Simulation summary

We ran HSE06 hybrid DFT on tetragonal Zn3HgSe4 (space group P-4m2) and found that its average volume per atom is 24.6 A^3/atom.

When NdCu2BiO2Se2 (space group P4mm) is calculated with r2SCAN+SOC, the maximum spin magnetic moment on a single atom is 2.791 μB and the magnitude of the largest atomic orbital magnetic moment is 0.709 μB.

When orthorhombic Al2In2NAs3 (space group Cmmm) is calculated with r2SCAN meta-GGA, the density of states N(E) averaged over approximately E_F ± 0.2 eV is 0.345 states/eV per atom.

When orthorhombic MnReV6 (space group Cmmm) is calculated with PET-OMat-S (machine-learned potential), the lowest q = 0 optical phonon frequency ν_opt (minus sign if imaginary) is 142.2 cm⁻¹.

When tetragonal Pd9MnTa2 (space group I4/mmm) (+1.2% uniaxial strain parallel to [100]) is calculated with HSE06 hybrid DFT (remark: not the ground state), the average volume per atom is 15.2 A^3/atom.

We ran DFT (PBEsol) on monoclinic GaRhGd (space group C2/m) and found that its net spin moment is 2.34 μB per atom.

When orthorhombic Cd2Cu2SSe3 (space group Cmmm) (cell parameters taken from Cu2Ge2SSe3) is calculated with PBEsol+DMFT, the largest screened d-shell local moment in the paramagnetic phase is 0.023 μB, the maximum short-time (τ = 0) d-shell moment is 0.418 μB and the mass enhancement factor is 1.008.

Experimentally, LiPt2 (Fd-3m) has a volume of 18.29 Å³/atom (diffraction). We ran DFT-LDA on LiPt2 (space group Fd-3m) and found that its average volume per atom is 16.1 A^3/atom.

When trigonal BeCdPb2S4 (space group P3m1) is calculated with r2SCAN+rVV10, the calculated direct band gap is 1.194 eV.

We ran GW (G0W0 from r2SCAN) on tetragonal NbKO3 (space group P4mm) and found that its calculated VBM–CBM gap is 2.94 eV.

We ran DFT (PBEsol) on monoclinic SnHgAu2SSe3 (space group Cm) and found that its formation energy per atom is -0.12 eV atom⁻¹.

We ran r2SCAN meta-GGA on tetragonal Ir5CrV4 (space group P4/mmm) and found that its average volume per atom is 13.5 A^3/atom.